ordered W0.5Mo0.5O3 [Pm] by HSE06@PBE → calculated band-gap energy 2.96 eV
ordered InSe0.5S0.5 [R3m], nanosheet, 1-layer by r²SCAN+D3(BJ) → calculated band-gap energy 2.13 eV
ordered Sc0.5Ga0.5N(10-10) surface [R-3m], 3.6 Å thick film by DFT-PBE → calculated band-gap energy 0.58 eV
β-GaSe, nanosheet, N = 2 layers by HSE06+D3(BJ) → calculated band-gap energy 2.37 eV [expt.: GaSe (P63/mmc): optical gap = 3.3 eV (nanostructure, 1 layer, cathodoluminescence)]
FeB-type ZrGe(100) surface, 7.0 Å thick film by DFT-PBE → calculated band-gap energy 0.00 eV [expt.: bulk ZrGe (Pnma): band gap = 0 eV (metallic, no gap)]
HfZrO4 [I41/a] by DFT-PBE → calculated band-gap energy 4.30 eV
InSb [I-4m2] by PBE+D3(BJ) → calculated band-gap energy 0.00 eV [expt.: InSb (cubic, F-43m): band gap = 0.18 eV (300 K)]
marcasite-type OsP2(010) surface [Pnnm], 17.7 Å thick film by hybrid DFT (HSE06) → calculated band-gap energy 1.28 eV [expt.: bulk OsP2 (Pnnm): band gap = 1.13 eV (powder, 298 K, diffuse reflectance)]
ordered Mg0.5Zn0.5Se(11-20) surface [P3m1], 4.1 Å thick film by DFT-PBEsol → calculated band-gap energy 2.91 eV
AlGa2As2Sb(010) surface [Imm2], 6.2 Å thick film by HSEsol → calculated band-gap energy 0.47 eV
NbSeSBr2 [C2/m], nanosheet, N = 2 layers by HSE06@PBE → calculated band-gap energy 1.91 eV
L10 PtFe(101) surface, 6.5 Å thick film by DFT-PBEsol → calculated band-gap energy 0.00 eV
B2NP [R3m] by DFT-PBEsol → calculated band-gap energy 0.17 eV
LiCs2SbI6 [Amm2] by DFT-PBEsol → calculated band-gap energy 0.00 eV
SnNbTi2S8 [P-1] by r²SCAN+rVV10 → calculated band-gap energy 0.00 eV
ordered NbAl2.5Ga0.5 [C222] by DFT-PBE → calculated band-gap energy 0.00 eV
Ga2AlP2Sb [P3m1], (11-20) surface, 6.0 Å film by PBE+D3 → calculated band-gap energy 0.21 eV
BN [Fmm2] by HSE06@PBE → calculated band-gap energy 4.61 eV [expt.: BN (hexagonal, P63/mmc): band gap = 6.4 eV (approximate)]
MoSeTe [Pm], nanosheet, N = 2 layers by hybrid DFT (HSE06) → calculated band-gap energy 1.52 eV
CdLi, slab model of the (111) surface, ~8 Å thick, outermost Cd replaced by In by PBE+D3(BJ) → calculated band-gap energy 0.00 eV
ZnIn2Te3Se [Cm] by HSE06@PBE → calculated band-gap energy 1.25 eV
chalcopyrite GaCuS2(110) surface, 7.5 Å thick film by DFT-PBE → calculated band-gap energy 1.46 eV [expt.: bulk GaCuS2 (I-42d): band gap = 2.4 eV]
MnTe [P6_3/mmc] by HSEsol (remark: not the ground state) → calculated band-gap energy 0.00 eV [expt.: band gap = 1.3 eV (roughly, an indirect gap, at liquid-helium temperature, on a bulk sample)]
rock-salt SnSe(110) surface [Fm-3m], 8.4 Å thick film by hybrid DFT (HSE06) → calculated band-gap energy 1.10 eV [expt.: bulk SnSe (orthorhombic, Pnma): band gap = 0.9 eV]